Calculated properties

With GGA-PBEsol, we obtain for LuScTa2O8 (space group #8) a computed minimum vertical band gap of 4.021 eV. With HSE06@PBE, we obtain for HfZr2S6 (space group P-3m1) (+2.25% shear strain between [1-100] and [11-20]) a computed minimum vertical band gap of 2.580 eV. With GFN1-xTB (tight binding), we obtain for AlB7P8 (space group #187) (remark: doubtful: the gap is so narrow that the bands may be crossed or inverted) a computed minimum vertical band gap of 0.244 eV. With r²SCAN+D3(BJ), we obtain for Ga2AlSb3 (space group Imm2) a computed minimum vertical band gap of 0.610 eV. As measured, NbNO (P21/c) has a band gap of 2.1 eV (film). With r²SCAN, we obtain for NbNO (space group #109) a computed minimum vertical band gap of 1.753 eV. Calculations on ScAgTi2O6 (space group #121) with GGA-PBEsol yield a computed minimum vertical band gap of 1.728 eV. With WC, we obtain for BaAg2SnS4 (space group I222) (+0.5% biaxial strain in the (001) plane) a computed minimum vertical band gap of 1.008 eV. With HSE06@PBE, we obtain for alpha-BeSO4 (at 2 GPa) a computed minimum vertical band gap of 9.323 eV.